First-principles data

At the GGA-PBEsol level, rhombohedral B4C3 (R-3m, #166) shows a volume per atom of 6.3 Å³ per atom.
According to GGA-PBEsol, RhO2 (P42/mnm) (-4.5% biaxial strain in the (110) plane) has a volume per atom of 9.6 Å³ per atom.
According to r2SCAN meta-GGA, ZrWSi2 (P-6m2) has a volume per atom of 17.3 Å³ per atom.
At the DFT-LDA level, tetragonal NaMgAs (P4/nmm, #129) (+2% isotropic strain within the (001) plane) shows a volume per atom of 22.4 Å³ per atom. As measured, unstrained NaMgAs (P4/nmm) has a volume of 23.18 Å³/atom (diffraction).
At the revPBE level, L12 ZrIr3 shows a volume per atom of 15.9 Å³ per atom. In experiments on ZrIr3 (Pm-3m), the volume is 15.33 Å³/atom (diffraction).
According to GGA-PBEsol, RbN3 (P4/mmm) (+1.5% biaxial strain in the (100) plane) has a volume per atom of 19.6 Å³ per atom.
At the GGA-PBEsol level, trigonal SnSi3 (P3m1, #156) (-1.6% isotropic strain within the (0001) plane) shows a volume per atom of 22.7 Å³ per atom.
At the PET-OMAD-S (machine-learned potential) level, B1 lead(II) selenide shows a volume per atom of 28.4 Å³ per atom. When it is measured, the volume is 28.45 Å³/atom (120 K, diffraction).
At the DFT-LDA level, fcc lithium metal shows a volume per atom of 19.1 Å³ per atom. As measured, it has a volume of 21.35 Å³/atom (diffraction).
According to GGA-PBEsol, tetragonal In2GaAlAs4 (P-42m, #111) has a volume per atom of 25.4 Å³ per atom.
At the r2SCAN meta-GGA level, rock-salt scandium arsenide (Fm-3m, #225) shows a volume per atom of 20.6 Å³ per atom. In experiments on it, the volume is 20.39 Å³/atom (diffraction).
At the revPBE level, trigonal NbWCN (P3m1, #156) shows a volume per atom of 10.9 Å³ per atom.
According to optB88-vdW, hexagonal Hf3ZrN4 (P-6m2, #187) has a volume per atom of 11.8 Å³ per atom.
According to GGA-PBEsol, tetragonal NbMo2 (I4/mmm, #139) has a volume per atom of 16.0 Å³ per atom.
According to PET-OMAD-S (machine-learned potential), ε-titanium dihydride (pressurized to 12 GPa) has a volume per atom of 6.5 Å³ per atom. When TiH2 (I4/mmm) at ambient pressure is measured, the volume is 7.25 Å³/atom (diffraction).
At the r2SCAN meta-GGA level, KCaF3 (Pm-3m) shows a volume per atom of 17.3 Å³ per atom.
At the GGA-PBEsol level, rhombohedral ScAlN2 (R3m, #160) (uniaxial [1-100] strain of +0.5%) shows a volume per atom of 12.4 Å³ per atom.
According to PET-OMat-S (machine-learned potential), Al (Fm-3m) (at 12 GPa) has a volume per atom of 14.6 Å³ per atom. Measurements on Al (Fm-3m) at ambient pressure find a volume of 16.60 Å³/atom (diffraction).
At the r2SCAN meta-GGA level, B2 RuTi shows a volume per atom of 14.4 Å³ per atom. Experiment gives it a volume of 14.42 Å³/atom (diffraction).
At the PET-MAD-S 1.6 (machine-learned potential) level, bcc indium shows a volume per atom of 26.4 Å³ per atom. Experiment gives In (I4/mmm) a volume of 25.49 Å³/atom (diffraction).
At the r2SCAN+rVV10 level, rock-salt AgBr (Fm-3m) shows a volume per atom of 23.6 Å³ per atom. In experiments on it, the volume is 24.04 Å³/atom (diffraction).
According to GGA-PBEsol, cubic cesium hexachloroplumbate(IV) (Cs2PbCl6) (Fm-3m, #225) (-2.4% isotropic strain within the (001) plane) has a volume per atom of 30.6 Å³ per atom. Experimentally, unstrained Cs2PbCl6 (Fm-3m) has a volume of 31.39 Å³/atom (diffraction).
At the DFT-LDA level, NiAs-type nickel antimonide (uniaxial [0001] strain of -1.5%) shows a volume per atom of 16.2 Å³ per atom. When unstrained NiSb (P63/mmc) is measured, the volume is 17.28 Å³/atom (diffraction).
According to GGA-PBEsol, trigonal PtRh (P-3m1, #164) has a volume per atom of 14.4 Å³ per atom.
At the PET-MAD-S 1.6+D3(BJ) (machine-learned potential) level, 2H-SnS2 (P-3m1) (at 0.5 GPa) shows a volume per atom of 22.5 Å³ per atom.
According to GGA-PBEsol, α′-Ag3In (Pm-3m, #221) has a volume per atom of 17.7 Å³ per atom. Experiment gives it a volume of 17.79 Å³/atom (diffraction).
According to GGA-PBE, zinc-blende aluminium phosphide (F-43m, #216) (+3% isotropic strain within the (001) plane) has a volume per atom of 21.5 Å³ per atom.
According to GGA-PBE, B3 zinc(II) oxide has a volume per atom of 12.3 Å³ per atom. As measured, ZnO (P63mc) has a volume of 11.90 Å³/atom (293 K, diffraction).
According to PET-OMAD-S (machine-learned potential), InGa3P4 (P-4m2) has a volume per atom of 21.4 Å³ per atom.
At the GGA-PBE level, orthorhombic cadmium sulphide (CdS) (Cmc2_1, #36) shows a volume per atom of 26.3 Å³ per atom. In experiments on CdS (F-43m), the volume is 24.81 Å³/atom (diffraction).
According to PET-OMat-S (machine-learned potential), GaAlPSb (Pmm2) (-3.6% uniaxial strain along [010]) has a volume per atom of 24.7 Å³ per atom.
According to PET-OMat-S (machine-learned potential), MgO (Fm-3m) (-1% biaxial strain in the (110) plane) has a volume per atom of 9.5 Å³ per atom. Experiment gives unstrained MgO (Fm-3m) a volume of 9.35 Å³/atom (300 K, diffraction).